First-principles data

DFT-PBEsol predicts that a neutral Cu-on-Y antisite in YCuSi [P-6m2] (36-atom cell) (remark: doubtful: it relaxed to a cell whose proportions differ from the given one's by over 8%) has a D(E) averaged from about 0.4 eV below to about 0.4 eV above E<sub>F</sub> of 0.585 states/eV per atom. rVV10 predicts that O on the S site (site 2 of 3) in trigonal In<sub>6</sub>TeS<sub>3</sub>Se<sub>2</sub> [P3m1] (on 1 of 9 sublattice sites) has a calculated HOMO-LUMO gap of 0.000 eV. HSE06+D3 gives a two-dimensional structure of trigonal InGaSSe [P3m1] (2-layer) a calculated band gap of 2.02 eV. HISS predicts that a (100)-oriented slab of BaAgCuSb<sub>2</sub> (thickness: approx. 7 Å, indexing: ordered cell, substitution: Au for outermost Cu) has a D(E) averaged from about 0.2 eV below to about 0.2 eV above E<sub>F</sub> of 0.306 states/eV per atom. Measurements on Au3In (Pmmn) find a volume of 17.98 Å³/atom (diffraction). mBEEF gives epsilon-Au<sub>3</sub>In a volume of 17.9 Å3/atom. DFT-r2SCAN predicts that the (010) surface of Y3Au2Ge4 [C2/m] (6.6 Å film) has an E<sub>surf</sub> of 1.10 J m-2. DFT-r2SCAN gives rhombohedral Mg<sub>3</sub>Hf<sub>2</sub> (11-20) [R-3m] (11.1 Å thick layer) an E<sub>vac</sub> − E<sub>F</sub> of 3.39 eV. PET-OMat-S (machine-learned potential) gives tetragonal Zr<sub>2</sub>Si<sub>2</sub>TeSe [P4mm] an elastic tensor component C<sub>44</sub> of 41.11 GPa and a Poisson's ratio (Voigt–Reuss–Hill average) of 0.170. MACE-MPA-0 (machine-learned potential) predicts that CoNi2Al4 [R-3m] has a lowest q = 0 optical phonon frequency ν<sub>opt</sub> (minus sign if imaginary) of 132.2 cm⁻¹. r2SCAN+rVV10 gives a neutral Rb interstitial in Rb2MgMnF6 [P4/mmm] (30-atom cell, from the pure elements) (remark: not the ground state) a formation energy E<sub>f</sub> of 6.06 eV. In the lab, BePo (F-43m) shows a = 5.838 Å (zincblende, 298 K). DFT-r2SCAN predicts that zincblende BePo [F-43m] has a lattice constant a of 5.870 angstrom. rVV10 predicts that SrGe2P2 [R-3m] has a Hill-averaged shear modulus G<sub>H</sub> of 34.39 GPa, an aggregate Young's modulus Y (VRH) of 82.60 GPa, an elastic tensor component C<sub>11</sub> of 108.9 GPa, an elastic tensor component C<sub>12</sub> of 27.07 GPa, an elastic tensor component C<sub>13</sub> of 24.38 GPa and an elastic tensor component C<sub>33</sub> of 60.97 GPa. PET-MAD-S 1.6 (machine-learned potential) predicts that a neutral Cu-on-Pt antisite defect (site 1 of 4) in monoclinic Y<sub>3</sub>Pt<sub>8</sub>Cu [Cm] (pure-element reservoirs, 36-atom supercell) has a formation energy E<sub>f</sub> of 0.69 eV. DFT-HSE06 gives Pb substituting for Hf in Hf3Zn3N [Fd-3m] (1 in 12) (remark: doubtful: it includes the strain energy of another functional's geometry) an energy of substitution of 3.18 eV. DFT-HSE06 predicts that a neutral Ti vacancy (site 2 of 2) in WTi3Mo2C6 [C2/m] (36-atom cell, from the pure elements) (remark: doubtful: it includes the strain energy of another functional's geometry) has a formation energy E<sub>f</sub> of 5.78 eV. DFT-r2SCAN predicts that Ag5Se4 [I4/m] (remark: doubtful: it includes the strain energy of another functional's geometry) has a heat of formation of -0.02 eV per atom.